| crystal | space group | case | observed | theory | remark | result |
|---|---|---|---|---|---|---|
| C1 Ge1 Si2 | I4̄2d | -2.25% biaxial strain in the (001) plane, other dimensions held | - | r2SCAN0 | - | calculated electronic band gap 2.07 eV |
| Al1 In1 O8 V2 | C2/m | - | - | r²SCAN | - | mean phonon thermal conductivity κph at a temperature of 300 K 11.61 W/(m K); average lattice thermal conductivity of the isotopically pure crystal at 300 K 11.62 W/(m K) |
| Ni3 Sb1 | I4/mmm | - | - | PET-OMat-S (machine-learned potential) | - | elastic modulus C44 60.54 GPa; Poisson's ratio (Hill) 0.377; polycrystalline P-wave velocity 4.829 km/s; polycrystalline transverse sound velocity 2.147 km/s; θD from elastic constants 307.7 K |
| Nb1 Sc2 Zn1 | P4/mmm | -3.6% biaxial strain in the (100) plane | - | PBEsol | without LO-TO splitting | top zone-centre optical mode 248 cm⁻¹ |
| Ca4 Hg1 O5 | I4/m | - | - | OFR2 | doubtful | directionally averaged hole effective mass (harmonic mean) 1.681 m_0 |
| Ga3 Mg3 Pd2 Pt1 | P6̄2m | - | - | r²SCAN | - | calculated electronic band gap 0.00 eV |
| Al1 C2 Si1 Ti4 | P6̄m2 | - | - | MACE-MPA-0 (machine-learned potential) | - | K0 151 GPa |
| As2 Cd2 Sr1 | P3̄m1 | - | - | SOGGA | - | calculated electronic band gap 0.21 eV |
| Bi2 Se3 | R3̄c | - | Bi2 Se3 (R-3m): volume = 28.38 Å³/atom (diffraction) | r²SCAN | - | average volume per atom 31.5 A^3/atom |
| delafossite CuAlO₂ | R3̄m | +2% biaxial strain in the (10-10) plane | unstrained CuAlO2 (R-3m): static permittivity = 9.3 (single crystal, in the basal plane, infrared reflectance and fringe fit) | r²SCAN | - | εs 9.3 |
| Mg2Zn5S7 | R3m | - | - | HSE06 | - | calculated lowest direct band-gap energy E_dir 3.507 eV |
| InPS2Se2 | C2 | - | - | r²SCAN | - | average volume per atom 27.0 A^3/atom |
| alpha-AgGaO₂ | R3̄m | -1% uniaxial strain along [0001] | - | PET-MAD-S 1.6 (machine-learned potential) | - | strain-induced change in total energy 1.480 meV per atom; uniaxial stress (+ tensile, − compressive) -3.909 GPa |
| H6 Sn1 Sr1 | Fm3̄m | - | - | SevenNet-0 (machine-learned potential) | - | heat of formation -0.02 eV atom⁻¹ |
| Co1 Hf1 Ru1 Si1 | F4̄3m | - | - | OFR2 | - | magnetic moment 0.25 Bohr magnetons per atom |
| Br1 Cl1 H2 K4 O2 | Pm | - | - | LC-ωPBE | - | calculated electronic band gap 10.72 eV |
| Mg2 S1 Te1 | P3m1 | - | - | PBEsol | without LO-TO splitting | top zone-centre optical mode 361 cm⁻¹ |
| Cu5 Sc1 | P6/mmm | - | - | PBEsol | - | lowest zone-center optical phonon frequency (negative if imaginary) 41.23 cm⁻¹; ab-plane electron-phonon resistivity at 300 K 20.14 μΩ-cm; phonon-limited resistivity along the c axis at 300 K 7.902 μΩ-cm; total EPC strength λ 0.355; mean free path le of conduction electrons at 300 K 7.820 nm |
| Na4LiI5 | R-3m | - | - | HSE06 | - | calculated lowest direct band-gap energy E_dir 4.735 eV |
| CuAuZnGeS4 | I-4 | - | - | PET-MAD-S 1.6 (machine-learned potential) | - | lowest zone-center optical phonon frequency (negative if imaginary) -29.19 cm⁻¹ |
| Al4 C1 N2 O1 | I4̄2m | - | - | revTPSS | - | calculated electronic band gap 1.90 eV |
| ZrPdAl | P63/mmc | - | - | rev-vdW-DF2 | - | average volume per atom 17.6 A^3/atom |
| Ba2 Br1 I1 O1 | C2/m | - | - | SevenNet-l3i5 (machine-learned potential) | - | lowest zone-center optical phonon frequency (negative if imaginary) 29.93 cm⁻¹ |
| LaIrZn | P-6m2 | - | - | SOGGA | - | heat of formation -0.42 eV atom⁻¹ |
| Ca1 Cu1 La1 Pt1 | Amm2 | - | - | SevenNet-0 (machine-learned potential) | - | average volume per atom 24.1 A^3/atom |
| Al3 As5 In3 P1 | P3m1 | - | - | HSE06 | - | calculated electronic band gap 1.46 eV |
| Ba2 Bi3 P1 Zn4 | C222 | - | - | PBEsol | - | average volume per atom 25.4 A^3/atom |
| Ca3 O4 Zn1 | Cmmm | - | - | optB88-vdW | - | polycrystalline transverse sound velocity 3.829 km/s; θD from elastic constants 542.6 K |
| Cd1 Se4 Zn3 | P4̄m2 | -0.75% biaxial strain in the (110) plane | - | CHGNet 0.3.0 (machine-learned potential) | without LO-TO splitting | top zone-centre optical mode 194 cm⁻¹ |
| Ag1 F3 Na2 | Immm | - | - | r2SCAN+D4 | - | effective mass of electrons 0.56 m_0 |
| MoVB4 | Immm | - | - | HSE06 | - | average volume per atom 8.1 A^3/atom |
| B1 Mg1 Rh3 | Amm2 | - | - | HSE06 | without LO-TO splitting | top zone-centre optical mode 632 cm⁻¹ |